DFT results

With MEAM (force field), we obtain for the (110) face of Fe1 Mn1 Ni1 (Pmmm, orthorhombic) (film thickness 8.0 Å) a surface energy γ of 1.71 J/m2.

Calculations on a neutral Si-on-Ge antisite defect in wurtzite Si$_{0.5}$Ge$_{0.5}$ (P6$_3$mc, hexagonal) (supercell of 36 atoms) with DFT-PBEsol yield a calculated largest gap near E$_F$ of 0.343 eV and a calculated energy gap between occupied and unoccupied states of 0.343 eV. Experiment gives Si0.5Ge0.5 (alloy, amorphous) an optical gap of 1.43 eV (film, hydrogenated a-Si,Ge:H, about 50 at.% Ge, magnetron sputtered, Tauc plot).

Calculations on a sheet of 2H-SnS$_2$ (4-layer stack) with r²SCAN+D3(BJ) yield an ionisation energy of 6.93 eV. Experiment gives SnS2 (P-3m1) an ionisation energy of 6.44 eV (single crystal, 300 K, slight surface contamination, possible band bending, XPS).

Calculations on the (100) surface of Nb2AsP (Imm2) (10.1 Å film) with PW91 yield a workfunction of 4.35 eV.

With DFT-PBEsol, we obtain for Hg3 Se2 Te4 Zn3 (Cm, monoclinic) a density ρ of 6.945 g/cm^3, an avg. NN distance r$_{NN}$ of 2.580 angstrom, a lattice parameter a of 7.503 angstrom, a unit cell dimension b of 13.02 angstrom, a c-axis lattice parameter of 7.177 angstrom and a lattice angle β of the conventional cell of 90.06 °.

With rev-vdW-DF2, we obtain for HfZrTa2Se8 (P2/m) a density of states N(E) averaged over approximately E$_F$ ± 0.4 eV of 0.404 states/eV per atom.

Calculations on delta-ZnCl$_2$ with DFT-PBEsol yield a mean atomic volume of 25.3 Å^3/atom. As measured, ZnCl2 (P21/c) has a volume of 25.10 Å³/atom (diffraction).

With DFT-PBE, we obtain for TiNbSiGe (Pmmn) a lattice parameter a of 3.622 angstrom, a unit cell dimension b of 4.647 angstrom, a c-axis lattice parameter of 7.581 angstrom, a density ρ of 6.284 g/cm^3, an avg. NN distance r$_{NN}$ of 2.584 angstrom and an average nearest-neighbor distance around Nb (CN = 12) of 2.857 angstrom.

With PBE+D3, we obtain for Ge1 O6 Si2 (C2, monoclinic) a calculated band gap of 4.80 eV.

Calculations on the (100) face of Ge2 Ru2 Th1 (I4/mmm, tetragonal) (film thickness 4.2 Å) with DFT-r2SCAN yield a surface energy γ of 1.76 J/m2.

With DFT-PBEsol, we obtain for Al2 N1 P1 (R3m, rhombohedral) a calculated band gap of 0.00 eV.

Calculations on ordered Na$_{0.75}$Li$_{0.25}$Cl (P$\bar{4}$3m, cubic) with DFT-PBEsol yield a calculated band gap of 4.86 eV.

With DFT-PBEsol, we obtain for the (001) face of Nb1 S2 (I4$_1$/amd, tetragonal) (film thickness 9.5 Å) a workfunction of 5.09 eV.

Calculations on the (11-20) surface of HfAl (P-6m2) (9.2 Å film) with PET-OMat-S (machine-learned potential) yield a surface energy γ of 1.36 J/m2.

Calculations on a neutral Ag vacancy (site 1 of 3) in Ag3 Au3 In2 (P2, monoclinic) (32-site supercell, all Δμ = 0 relative to the elemental phases) with DFT-PBEsol yield an E$_f$ of 0.49 eV.

Calculations on the (111) surface of Ir2P (Fm-3m) (16.1 Å film) with DFT-PBE yield a surface energy γ of 1.84 J/m2.

Calculations on the (100) face of Al1 Br4 Cs1 (Pnma, orthorhombic) (film thickness 12.6 Å) with DFT-PBEsol yield an E$_{vac}$ − E$_{CBM}$ of 2.21 eV.

With EAM (force field), we obtain for the (100) face of Au1 Cu1 (Pmmn, orthorhombic) (film thickness 8.4 Å) a surface energy γ of 1.64 J/m2.

Calculations on the (001) face of ordered NiGe$_{0.5}$Si$_{0.5}$ (P2$_1$/m, monoclinic) (film thickness 11.3 Å) with PET-OMat-S (machine-learned potential) yield a surface energy γ of 1.25 J/m2.

Calculations on the (100) face of Ba1 Br1 Cl1 (P4/nmm, tetragonal) (film thickness 4.9 Å) with DFT-PBE yield a surface energy γ of 0.08 J/m2.

With HSE06@PBE, we obtain for a sheet of Hf1 S8 Sn2 Zr1 (Pm, monoclinic) (2-layer stack) an E$_{vac}$ − E$_{CBM}$ of 5.00 eV.

With revPBE, we obtain for Nb substituting for vanadium in N2 V1 W1 (Pmm2, orthorhombic) (1 in every 8 substituted) (remark: doubtful: it includes the strain energy of another functional's geometry) a substitution energy E$_{sub}$ of 0.52 eV.

Calculations on the (001) surface of MnP-type ZrTe (Pnma) (14.0 Å film) with DFT-PBE yield an avg. NN distance r$_{NN}$ of 2.887 angstrom, a film thickness (nucleus to nucleus) of 13.40 angstrom and a shortest interatomic distance d$_{min}$ of 2.835 angstrom.

Calculations on N2 W1 Zr1 (P$\bar{6}$, hexagonal) with DFT-r2SCAN yield a lattice parameter a of 5.273 angstrom and a c-axis lattice parameter of 5.862 angstrom.

With DFT-PBE, we obtain for the (100) surface of SnSiO4 (Pmn21) (7.4 Å film) an E$_{vac}$ − E$_{CBM}$ of 6.04 eV.

With DFT-PBE, we obtain for ordered Ge$_{0.5}$Si$_{0.5}$O$_2$ (C222$_1$, orthorhombic) (remark: doubtful: it includes the strain energy of another functional's geometry) an enthalpy of formation of -2.07 eV/atom.

Calculations on a sheet of alpha-GeSe (3-layer stack) with rVV10 yield an E$_{vac}$ − E$_{CBM}$ of 3.81 eV. Experimentally, GeSe (Pnma) has an electron affinity of 4.27 eV (ionisation energy less the band gap).

With DFT-PBE, we obtain for a sheet of NbSTe a density of states N(E) averaged over approximately E$_F$ ± 0.4 eV of 0.620 states/eV per atom.

With DFT-r2SCAN, we obtain for the (11$\bar{2}$0) face of C1 Si1 V2 (R$\bar{3}$m, rhombohedral) (film thickness 7.2 Å) a surface energy γ of 2.40 J/m2.

Calculations on the (001) surface of KSbS2 (C2/c) (8.8 Å film) with PBE0@PBE yield an ionisation energy of 5.44 eV.

Calculations on the (110) surface of HfTiSi4 (F222) (4.2 Å film) with DFT-PBE (remark: doubtful: it includes the strain energy of another functional's geometry) yield a surface energy γ of 1.95 J/m2.

Calculations on Fe substituting for vanadium in O1 V1 (I4/mmm, tetragonal) (1 in every 16 substituted) with DFT-PBE yield a lattice parameter a of 3.044 angstrom, a c-axis lattice parameter of 4.256 angstrom, a mean dopant–neighbour distance over the 6 closest atoms of 2.193 angstrom and a relative variation of the volume per atom of 0.718 %.